When B on Si's site next to interstitial K in α-quartz SiO2 (space group P3221) (charge 0, C1 symmetry, local vibrational mode: the 2nd highest of 2, in a phonon gap) is calculated with r2SCAN (remark: its lab check passed, but had no case like this; the structure may be metastable in r2SCAN; may lie within the host's longitudinal optical band), the isotopic shift Δν in the harmonic approximation (¹⁰B relative to ¹¹B at the B atom of the defect) is 28.0 cm-1 and the harmonic frequency shift Δω for ³⁰Si substituting for ²⁸Si at one neighbouring silicon site is -3.1 cm-1.
When vacancy-assisted Ru migration in dititanium nitride (Ti2N) (space group No. 136) (substitutional on the Ti site, paired with V_Ti) is calculated with RPBE on r2SCAN geometries (remark: the same calculation in r2SCAN missed its lab check), the Q at fixed vacancy concentration is 2.16 eV.
We ran DD-PBE0 on HSE06 geometries on Cr on Ga's site in wurtzite GaN (space group P63mc) (charge +1, spin 1, about C3v symmetry, nucleus: Ga with 4 N at 1.93 to 1.99 Å, 3.2 Å from the atom with the most spin, mean of 6 alike) (remark: the isotropic part lacks core polarization) and found that its ⁶⁹Ga isotropic hyperfine coupling is 26.1 MHz and its ⁶⁹Ga anisotropic hyperfine parameter b (A∥ = a + 2b) is 1.71 MHz.
When cyclic CH2CHCHCHCHCH adsorbed on the Ni(111) surface is calculated with rev-vdW-DF2 (remark: this method missed its lab check), the formation energy relative to CH4(g) and H2(g) is 4.74 eV.
When the gas-phase dissociative ionization e⁻ + RhCp(C2H4)(CO) → RhCp(C2H4) + CO⁺ + 2 e⁻ is calculated with B2GP-PLYP-D3(BJ)//ωB97X-D3(BJ) (remark: not checked against measurements), the minimum energy thermochemically required for the reaction at 0 K is 16.37 eV.
We ran r2SCAN+rVV10 on the reaction Ru(CO)3(tmm·H)* + H2 → RuH(CO)3(tmm·H)* + H* (with that H on an atom that held the fragment, and then RuC7H8O3 leaves to the gas) on a-Ta2O5 (4.7 OH/nm²) after the reaction O-H* + Ru(tmm)(CO)3 → O-Ru(CO)3(tmm·H)* (simulation cell cross-section 1.27 nm²) (remark: not checked against measurements; one patch of a glass that a learned potential made; the slab has a lower form) and found that its activation energy from the adsorbed state is 1.11 eV, its apparent activation energy relative to the separated reactants is 0.81 eV, its ΔE, separated reactants → adsorbed products is -0.83 eV, its overall reaction energy, separated reactants to separated products is 0.26 eV and its by-product desorption energy is 1.10 eV.
We ran r2SCAN with HSE06 band edges on interstitial W in β-moly disilicide (remark: a lower state may be missing; a charge may not be stable; a further charge may be stable; this method missed its lab check) and found that its upper limit of the stable charge-state range is 2 e and its lowest stable charge state q is 0.00 e.
We ran rev-vdW-DF2//r2SCAN+rVV10 on HNEt2 adsorbed on a free monolayer of MoS2 (intact molecule, surface coverage 0.72 nm^-2) (remark: not checked against measurements) and found that its electronic adsorption energy ΔE_ads, exothermic negative is -0.44 eV.
We ran r2SCAN+rVV10 on the reaction C4H11OSi* + H2O → SiMe3(OMe) + OH* at a full inhibitor layer of methoxytrimethylsilane (bound by SiMe3(OMe) → SiC4H11O* + ½ H2; 2.7 per nm²) on bare W(110) (1.48 nm² cell) (remark: some of the layer's molecules broke further as it was packed) and found that its zero-point energy of the transition state less that of the separated reactants is 0.01 eV.
We ran harmonic transition-state theory on RPBE//rev-vdW-DF2 on the reaction MoO2F2* → MoO2F* + F* on Mo(321) (remark: it probably has a faster way to split) and found that its base-10 logarithm of the forward reaction rate constant in s⁻¹ at 200 °C is 10.9, its base-10 logarithm of the forward reaction rate constant in s⁻¹ at 300 °C is 11.3, its base-10 logarithm of the forward reaction rate constant in s⁻¹ at 400 °C is 11.6, its log10 of the reverse rate constant in s⁻¹ at 300 °C, per site at unit coverages is 2.8 and its log10 of the reaction probability per incident gas molecule at 300 °C is 0.0.
We ran transition-state theory on rev-vdW-DF2//r2SCAN+rVV10 on the reaction HfCpCl3 → C5H4Cl3Hf* + H* (by C-H scission; HfCpCl3 = trichloro(cyclopentadienyl)hafnium) at a full inhibitor layer of acetylacetone (enol) (bound by Hacac → C5H7O2* + ½ H2; 2.5 per nm²) on clean Ru(0001) (1.57 nm² supercell, gas pressure 10 Pa) (remark: not checked against measurements; assumes that the H is carried off; the inhibitors move aside, over an unknown barrier; with estimated vibrations) and found that its log₁₀ of the net reaction rate per surface site (s⁻¹) at 150 °C, side reactions ignored is -2.4, its log₁₀ of the net reaction rate per surface site (s⁻¹) at 250 °C, side reactions ignored is -2.3 and its log₁₀ of the net reaction rate per surface site (s⁻¹) at 350 °C, side reactions ignored is -2.2.
We ran r2SCAN on LaIrP (space group No. 109) and found that its unit-cell parameter a is 4.166 Å and its length of lattice vector c is 14.277 Å. In experiments on it, a = 4.149, c = 14.278 Å (X-ray diffraction).
When interstitial Cl in tetragonal PbTiO3 (space group P4mm) is calculated with HSE06 (remark: the guest may have taken a host atom's site), the minimum Cl–Ti interatomic distance in charge state +1 is 2.43 Å and the minimum Cl–Ti interatomic distance in charge state -1 is 2.44 Å.
We ran LAK ΔSCF on r2SCAN geometries on a Ga atom (neighbours O at 1.81, 1.82, 1.86 and 1.90 Å; nearest metal Zn at 3.09 Å; 2.46 Å from the defect) at interstitial H (charge +1; as a hydroxyl; nearest metals Ga at 2.5 Å, Ga at 2.6 Å, In at 2.6 Å, Ga at 2.9 Å and Zn at 3.1 Å) in InGaZnO4 in the amorphous state (remark: not checked against measurements; a learned potential made the glass; without the cell's charged background, about 0.2 eV higher per unit of positive charge) and found that its Ga 2p core-level binding energy shift relative to the Ga average in the defect-free film is 0.32 eV.
When gallium monoarsenide (GaAs) (space group No. 216) (relaxed [100] tensile loading at a fixed hydrostatic pressure of 8 GPa, with the pressurized crystal as the stress and strain reference) is calculated with r2SCAN, the volume change at 15% tensile strain is 5.5 %, the volume change at 17.5% tensile strain is 6.7 %, the volume change at 20% tensile strain is 8.0 %, the volume change at 22.5% tensile strain is 9.1 % and the volume change at 25% tensile strain is 9.9 %.
We ran HSE06 on interstitial Ti in elemental silicon-I (M_tot = 2 μ_B at q = +2, M_tot = 3 μ_B at q = +1) (remark: this level is far from its measurements; such energies were too low in their lab check) and found that its vertical optical emission energy, conduction band to defect, charge +2 before capture is 0.95 eV, its optical ionization energy (vertical) for electron detrapping from charge +1 is 1.07 eV, its vertical luminescence energy for valence-band hole capture, initial defect charge +1 is 0.07 eV and its vertical photoionization energy for hole emission from charge state +2 is 0.19 eV.